Simulation summary

In experiments on unstrained TiRhAs (Pnma), the volume is 14.88 Å³/atom (diffraction).
Task: estimate the LAK result for cubic TiRhAs (space group F$\bar{4}$3m, #216) (uniaxially strained by +1% along [111]).
Answer: mean atomic volume 17.4 Å3/atom

Q: What does DD-RSH-CAM give for Al₂SSeTe (space group No. 8) (in the unit cell of Ga₂SSeTe)?
A: The computed lowest direct bandgap is 2.611 eV.